Computed values

| compound | space group | system | measured | functional | remark | result |
|---|---|---|---|---|---|---|
| K2PbCl4 | C2/m | - | - | DFT-r2SCAN | without LO-TO splitting | top zone-centre optical mode 222 cm⁻¹ |
| ReWCr10 | P-1 | +3% biaxial strain in the (001) plane | - | DFT-r2SCAN | - | electronic density of states near the Fermi level (within about 0.4 eV) 0.801 states/eV per atom; average in-plane stress (tensile positive) 13.79 GPa |
| Ta2Nb2MoP5 | P-6m2 | P-6m2 order with 13% unlike pairs | - | AM05 | - | electronic density of states near the Fermi level (within about 0.4 eV) 0.309 states/eV per atom |
| Ba4Co2AuZn | P-6m2 | - | - | DFT-HSE06 | - | calculated E_g 0.0 eV |
| SnGe | P21 | - | - | DFT-r2SCAN | - | modulus of rigidity (Hill average) 35.77 GPa; polycrystalline Young's modulus (Hill) 85.64 GPa; VRH Poisson's ratio 0.197; Vickers hardness (empirical model) 5.402 GPa; polycrystalline longitudinal sound velocity 3.933 km/s |
| C6H2B2Cl2Se4 | P-1 | at 2 GPa | - | DFT (LDA) | - | calculated E_g 2.6 eV |
| CaIrO3 | P6322 | - | CaIrO3 (post-perovskite, Cmcm): band gap 0.34 eV (resistivity) | mBEEF | - | calculated E_g 0.0 eV |
| HfPtGe | Pnma | on the lattice of WPtGe | - | DFT-r2SCAN | - | B_0 285 GPa |
| Li2BeSiTe4 | Ama2 | - | - | DFT-r2SCAN | doubtful: it relaxed to a cell whose proportions differ from the given one's by over 8% | atomic volume 29 Å3/atom |
| rhombohedral perovskite LaCuO3 | - | - | - | PBEsol+DMFT | - | largest long-lived d-shell local moment in the paramagnetic state 0.107 μ_B; largest unscreened (instantaneous) d-shell local moment 0.941 μ_B; quasiparticle mass enhancement 1.317 |
| Ti2W3Ni | C2 | at 2 GPa | - | DFT-r2SCAN | - | electronic density of states near the Fermi level (within about 0.2 eV) 0.825 states/eV per atom |
| U2TlSe6 | Immm | +2.4% biaxial strain in the (001) plane | - | DFT-r2SCAN | - | net spin moment 0.5 μB/atom |